Calculated properties

| Crystal | Symmetry | System | Theory | Remark | Result | measured |
|---|---|---|---|---|---|---|
| Sn2BiTaO6 | R-3, no. 148 | - | PBE | - | volume 15.3 Å³/atom | - |
| Sc2LaAlO6 | R3, no. 146 | - | PBE | - | mean electron effective mass 1.38 m_e | - |
| Cu2Zn | I4/mmm, no. 139 | - | PBE | - | density 8.366 g/cm³; mean distance to the nearest neighbour 2.591 Å; lattice constant a 2.656 Å; lattice constant c 10.84 Å; mean distance from the Cu site to its 12 nearest neighbours 2.617 Å | - |
| NbWO4 | Cmmm, no. 65 | - | PBE+U | - | density of states within about 0.2 eV of the Fermi level 0.498 states/eV per atom | - |
| NbZrN2 | P-6m2, no. 187 | - | PBEsol | - | density of states within about 0.2 eV of the Fermi level 0.422 states/eV per atom; mean Fermi velocity 3.496 10⁵ m/s | - |
| LaIrSi3 | I4mm, no. 107 | -1.5% (110) biaxial strain | PBEsol | - | volume 17.5 Å³/atom | unstrained LaIrSi3 (I4mm): volume = 18.04 Å³/atom (diffraction) |
| sellaite (MgF2) | - | - | GW (G₀W₀@PBE) | - | calculated smallest direct gap 11.07 eV | optical gap = 11.8 eV (single crystal) |
| Pr4CoIn6Ga6 | Im-3m, no. 229 | - | PBE | - | lattice constant a 9.188 Å | - |
| SrSnTi2O6 | P4mm, no. 99 | - | PBEsol | without LO-TO splitting | highest zone-center phonon frequency 798 cm-1 | - |
| Ga2AlP3 | I-4m2, no. 119 | -1.6% (001) biaxial strain | GFN1-xTB (tight binding) | without LO-TO splitting | highest zone-center phonon frequency 397 cm-1 | - |
| Sc4GeAlC2 | P-6m2, no. 187 | - | SevenNet-l3i5 (machine-learned potential) | - | bulk modulus 98 GPa | - |
| ordered W0.5Mo0.5Se2 | - | ultrathin sheet, +1.5% uniaxial strain along the shortest lattice vector | PBEsol | - | hole mass (harmonic mean over directions) 0.523 m_e; energy relative to the unstrained cell 2.382 meV/atom; uniaxial stress, positive in tension 1.646 N/m | - |
| W3ReSe8 | P-6m2 | - | PBE+D3(BJ) | - | lowest optical phonon at the zone centre (negative if imaginary) 18.87 cm⁻¹ | - |
| CsCNS | Pnma, no. 62 | +1.2% [010]/[001] shear strain | PBEsol | - | hole mass (harmonic mean over directions) 4.296 m_e; energy relative to the unstrained cell 0.015 meV/atom; shear stress 0.014 GPa | - |
| AgF | Pm-3m, no. 221 | -2% (001) biaxial strain | LDA | - | calculated band gap 0.00 eV | unstrained AgF (phase not stated): band gap = 2.8 eV (single crystal, indirect) |
| Rb2MnTe2 | Ibam, no. 72 | - | r2SCAN+rVV10 | - | largest spin moment on one atom 4.337 μB | - |